formula, space group, functional, remark, volume [Å³ per atom], experiment
rutile-type magnesium hydride, -, DFT-r2SCAN, -, 10.0, volume 10.27 Å³/atom (diffraction)
Rb4Ge(P2S6)2, No. 15, optB88-vdW, -, 27.0, "volume 27.35 Å³/atom (293 K, diffraction)"
cubic perovskite cesium tin chloride, -, optB86b-vdW, -, 34.0, volume 33.35 Å³/atom (diffraction)
NaCl-type sodium bromide, -, OFR2, -, 25.2, "volume 26.65 Å³/atom (305 K, diffraction)"
RbTbSe2, No. 166, LAK, -, 31.5, "volume 30.37 Å³/atom (153 K, diffraction)"
Pb7O4(BO3)Br3, C2/c, AM05, -, 22.1, "volume 21.17 Å³/atom (293 K, diffraction)"
Cr5Si3, No. 140, r2SCAN0, -, 15.0, volume 12.18 Å³/atom (diffraction)
inverse spinel copper ferrite, No. 74, PBE+D3, D3 may have made this false, 10.4, -